monoclinic Pd4AgO8 in C2/m; DFT (r2SCAN); smallest interatomic separation 2.013 Å
SrAuBi in F-43m; SevenNet-l3i5 (machine-learned potential); K0 46 GPa
monoclinic Hf3TaNb3C7 in Cm, neutral vacancy on the Hf sublattice (V_Hf) (site 3 of 3), 42-atom cell, chemical potentials of the pure elements; SevenNet-0 (machine-learned potential); formation energy 5.6 eV
hexagonal Fr3As in P63/mmc; TASK; mean density of states in a window of roughly ±0.4 eV centred on EF 0.040 states/eV per atom
cubic Laves phase NbCr2; DFT (PBEsol); formation enthalpy 0.0 eV atom⁻¹; vs experimental value: formation enthalpy = -8.701 kJ/mol (drop solution calorimetry)
palmierite-type Sr3V2O8, O-site As (As_O) (2-fold site), site fraction 1/16; DFT (PBEsol) (remark: doubtful: the cell's symmetry or starting geometry may have kept it from a lower structure); calculated largest energy gap near the Fermi level 1.439 eV; calculated gap between the highest occupied and lowest unoccupied levels 0.000 eV; vs experimental value: undoped Sr3V2O8 (rhombohedral, R-3m): optical gap = 3.85 eV (fundamental absorption boundary, optical absorption)
FeIr2Pt, (100)-cut slab, thickness ~8 Å, Ru replacing the outermost Fe atoms; DFT (LDA); mean density of states in a window of roughly ±0.2 eV centred on EF 1.311 states/eV per atom; spin polarization ratio near the Fermi energy -9.16 %; largest local spin magnetic moment μ_spin 2.639 μB
tetragonal Ga2Te5 in I4/m, Te-site Pt (Pt_Te) (4-fold site), site fraction 1/20; hybrid DFT (HSE06); calculated largest energy gap near the Fermi level 1.699 eV; calculated gap between the highest occupied and lowest unoccupied levels 1.699 eV; vs experimental value: Ga2Te5 (I4/m): smallest direct gap = 1.36 eV (film, optical absorption corrected for scattering)
tetragonal USb2 in P4/nmm, Sb-site Si (Si_Sb) (5-fold site), site fraction 1/16; DFT (r2SCAN) (remark: doubtful: it includes the strain energy of another functional's geometry); ΔE_sub 0.2 eV
hexagonal MgZr6Sn in P-6m2, Zr-site Sc (Sc_Zr) (site 1 of 2), site fraction 1/18; SevenNet-0 (machine-learned potential); ΔE_sub -0.1 eV
MnPdP in P4/nmm, (100) surface, 9.1 Å film; DFT (PBEsol); workfunction 4.5 eV
triclinic Fe3Al2Si3 in P-1, Fe-site Pd (Pd_Fe) (8-fold site), site fraction 1/12; DFT (PBEsol); calculated gap between the highest occupied and lowest unoccupied levels 0.000 eV
(110)-oriented cubic SrAuP surface in P213, 9.3 Å thick; r2SCAN+D4; IP 2.5 eV
(010)-oriented triclinic BaCu2Sb2Se6 surface in P-1, 20.4 Å thick; hybrid DFT (HSE06); mean NN distance 2.512 Å; height difference between the highest and lowest nuclei in the film 18.79 Å; smallest interatomic separation 2.383 Å
cubic AgSnBi in F-43m, Ag-site Hg (Hg_Ag), site fraction 1/8; DFT (PBEsol); ΔE_sub 0.2 eV
(100)-oriented monoclinic Fe8Co2Si surface in C2/m, 20.6 Å thick; DFT (r2SCAN); mean density of states in a window of roughly ±0.2 eV centred on EF 0.560 states/eV per atom; spin polarization ratio near the Fermi energy -44.20 %; largest local spin magnetic moment μ_spin 2.923 μB
tetragonal ordered Ge0.8Si0.2 in I41/amd; DFT (PBEsol); formation enthalpy 0.0 eV atom⁻¹
(010)-oriented monoclinic Pb6Se5 surface in C2/m, 6.3 Å thick; hybrid DFT (HSE06); calculated bandgap energy 0.3 eV
FePt2Sn4 in P-1, Ru substituting for Fe, 1 in 4; DFT (r2SCAN); ΔE_sub 0.0 eV
rhombohedral Pt2Ag3 in R-3m, Ag-site Zn (Zn_Ag) (next to 6 Ag and 6 Pt), site fraction 1/21; DFT (PBEsol); mean density of states in a window of roughly ±0.4 eV centred on EF 0.386 states/eV per atom
monoclinic HfSn2S4Se2 in C2/m, two-dimensional crystal, 2 layers thick; r2SCAN+D3(BJ); conduction-band effective mass 0.64 m₀
monoclinic Ba2GeTe5 in Cm, neutral vacancy on the Ge sublattice (V_Ge), 32-atom cell, chemical potentials of the pure elements; hybrid DFT (HSE06) (remark: doubtful: it includes the strain energy of another functional's geometry); formation energy 0.6 eV
(11-20)-oriented rhombohedral B5P2AsSb2 surface in R3m, 5.2 Å thick; MS0; calculated bandgap energy 0.0 eV
tetragonal IrPd3 in I4/mmm, neutral Pd antisite on the Ir site (Pd_Ir), 32-atom cell, Ir-rich growth conditions; DFT (LDA); formation energy -0.8 eV